Computed values

Compound & Symmetry & System & Method & Remark & Calculated band gap [eV] & experiment \\
\hline
MoClI3 & P63mc & on the lattice of HfClI3 & B1WC & - & 2.0 & - \\
TiSn3S6Se2 & C2 & at a pressure of 1.5 GPa & r2SCAN meta-GGA & - & 0.4 & - \\
HfSn2ZrS8 & C2/m & - & HSE12s & - & 1.2 & - \\
Mg3MoN4 & Pmn2_1 & - & MS-B86bl & - & 3.4 & - \\
GaB4As3PSb & P1 & - & HSE06 hybrid DFT & - & 1.5 & - \\
InGa4P4Sb & Imm2 & -2% isotropic strain within the (001) plane & DFT-LDA & doubtful: the gap is so narrow that the bands may be crossed or inverted & 0.0 & - \\
Rb2KAu3Bi2 & R-3m & +4.5% shear strain between [0001] and [11-20] & r2SCAN meta-GGA & - & 1.2 & - \\
La9Rh2Sn3 & P-3m1 & - & vdW-DF-cx & - & 0.0 & - \\
La2Hf2O5Se2 & I4/mmm & - & TASK & - & 2.9 & - \\
Mo2SSe2Te & P3m1 & +3% isotropic strain within the (0001) plane & LDA+SOC & - & 0.0 & - \\
InAlAs2 & P3m1 & - & evGW0@PBEsol & - & 1.1 & - \\
LaCuPb & P6_3mc & - & HSE06 hybrid DFT & - & 0.0 & - \\
LiLa2RuO6 & C2/m & -1.2% isotropic strain within the (001) plane & HLE16 & - & 1.0 & - \\
Cd6S2SeTe3 & Cm & -1% biaxial strain in the (001) plane & HSE06 hybrid DFT & - & 1.2 & - \\
VRe & Imma & in the unit cell of VCr & SCAN & - & 0.0 & - \\
Au8Ag & I4/mmm & uniaxial strain ε = +1% along [110] & DFT-LDA & - & 0.0 & - \\
Ni5Au2Sb & I4/mmm & on the lattice of Ni5Mn2Sb & PBEsol+SOC & - & 0.0 & - \\
La5SbBi4 & I4/m & ε = +2% along [001], all other strain components zero & DFT (PBEsol) & - & 0.0 & - \\
MgVN2 & R-3m & spins alternating (10-11) planes & HISS & doubtful: the run may have ended in a false, metastable or unconverged electronic or spin state & 1.3 & - \\
α′-gallium(III) sulfide & Cc & +1.2% isotropic strain within the (001) plane & HSE06 hybrid DFT & - & 3.0 & unstrained Ga2S3 (α, monoclinic, Cc): optical gap = 3.44 eV \\
BeAg2SnSe4 & I-42m & +2% isotropic strain within the (001) plane & SCAN+rVV10 & - & 0.0 & - \\
InGaAlSb3 & Cm & - & HSE06 hybrid DFT & doubtful: the k-mesh, or the interpolation on it, may be too coarse & 1.0 & - \\
H4MnO2Cl2 & C2/m & uniaxial strain ε = -3% along [001] & HSE06 hybrid DFT & not the ground state & 4.9 & - \\
NaUO4 & R-3m & - & rVV10+SOC & - & 0.0 & - \\
Mn2AlAu & P4/mmm & in the unit cell of Mn2AlZn & v2-sregTM & - & 0.0 & - \\
NaGaCr2O8 & C2/m & +1.2% biaxial strain in the (100) plane & r²SCAN0 & - & 4.5 & - \\
GeS (germanium monosulfide) & P2_1/m & - & HSE06 hybrid DFT & - & 0.4 & GeS (orthorhombic, Pnma): band gap = 1.65 eV (direct) \\
In2CaGe & Fm-3m & on the lattice of Li2CaGe & HSE06 hybrid DFT & - & 0.0 & - \\
Ca4Mg2As2BiSb & Cm & - & PBE0 & - & 2.3 & - \\
rutile TaO2 & P42/mnm & +2.25% uniaxial strain along [100], other dimensions held & r2SCAN meta-GGA & - & 0.0 & TaO2 (P42/mnm): band gap = 0.3 eV (film, spectroscopic ellipsometry) \\
TiNbO4 & C2/m & - & HSE06 hybrid DFT & - & 0.0 & - \\
Ca4MgCdP2As2 & Cm & - & r²SCANh & - & 2.2 & - \\